Computed values

GaAlSb2 (Cm), +0.8% biaxial strain in the (001) plane / DFT-LDA (remark: doubtful: the gap is so narrow that the bands may be inverted) / mean electron mass: 0.07 electron masses
Ga2AsBi (P3m1) / MACE-MPA-0 (machine-learned potential) / volume: 28.6 Å³ per atom
LiLa2ZnTl2 (P-6m2, No. 187) / GGA-PBE / density: 7.842 g/cm³ / mean distance to the nearest neighbour: 3.049 Å / lattice constant a: 4.954 Å / lattice constant c: 7.562 Å / mean distance from the Tl site to its 3 nearest neighbours: 2.860 Å
HfZrN2 (P-6m2, No. 187) / DFT-LDA / lattice constant a: 3.122 Å / lattice constant c: 5.380 Å / density: 10.89 g/cm³ / mean distance to the nearest neighbour: 2.243 Å / shortest distance from Zr to its first shell of neighbours: 2.261 Å / longest distance from Zr to its first shell of neighbours: 2.261 Å
GaAl2Sb3 (I-4m2, No. 119), +0.5% uniaxial strain parallel to [001] / GGA-PBEsol / lowest optical phonon at the zone centre (negative if imaginary): 53.16 cm⁻¹
Pd2PSb2I (P21) / r²SCAN / density of states within about 0.4 eV of the Fermi level: 0.376 states/eV per atom
YSc4N5 (Immm, No. 71), under +1.5% shear between [100] and [010] / PET-OMAD-S (machine-learned potential) / energy relative to the unstrained cell: 1.263 meV/atom / shear stress: 2.265 GPa
HgSiNP (P3m1, No. 156), +0.75% uniaxial strain parallel to [11-20] / GGA-PBE / mean transverse strain: -0.174 %
Sc4Se3Te3 (Cm) / PBE+D3(BJ) / energy of formation: -1.31 eV per atom
CdB2ZrO6 (R-3) / HSE06@PBE / calculated band gap: 5.44 eV
ZrTi3Si2Ge2 (Pm, No. 6) / GGA-PBEsol / density of states within about 0.2 eV of the Fermi level: 0.370 states/eV per atom
Y4As3F3 (P2/m, No. 10) / GLLB-SC / calculated band gap: 0.92 eV
Ag2TeO3 (C2/m), -3% uniaxial strain along [100] / GGA-PBEsol / volume: 18.2 Å³ per atom [lab value: unstrained Ag2TeO3 (P21/c): volume 15.13 Å³/atom (diffraction)]
Mg3Zn5O8 (P3m1), P3m1 order with 12% unlike pairs / GGA-PBEsol / volume: 11.8 Å³ per atom
BiMn2SbO6 (R3), +2.25% biaxial strain in the (0001) plane / GGA-PBEsol / strain normal to the (0001) plane: -1.750 %
TlNaCl2 (R-3m), on the lattice of KNaCl2 / HSE06@PBE / calculated band gap: 4.05 eV
Ca3MnAg5 (R-3, No. 148) / GGA-PBE / net moment: 0.00 μB per atom
perovskite SrVO3, magnetic moments reversed on every other (111) plane / HSEsol (remark: doubtful: a missing or small moment may come from starting with too little spin, or none) / net moment: 0.00 μB per atom
Sc2YInO6 (R3), +1% biaxial strain in the (0001) plane / r²SCAN / calculated band gap: 4.13 eV
Sb2STe2 (R3m, No. 160) / PBE+D3(BJ) / lowest optical phonon at the zone centre (negative if imaginary): 51.95 cm⁻¹
brookite (titanium dioxide) / HSE / calculated smallest direct gap: 3.880 eV [lab value: band gap 3.14 eV (brookite)]
Cs2HgSe (Fm-3m, No. 225) / MACE-MPA-0 (machine-learned potential) / volume: 41.1 Å³ per atom
YSc2N3 (P-3m1, No. 164) / DFT-LDA (remark: doubtful: it includes the strain energy of another functional's geometry) / energy of formation: -2.26 eV per atom
IrPtSi2 (Pmn21, No. 31) / GGA-PBEsol / lattice constant a: 3.543 Å / lattice constant b: 5.424 Å / lattice constant c: 6.023 Å / density: 12.73 g/cm³ / mean distance to the nearest neighbour: 2.403 Å / shortest distance from Pt to its first shell of neighbours: 2.402 Å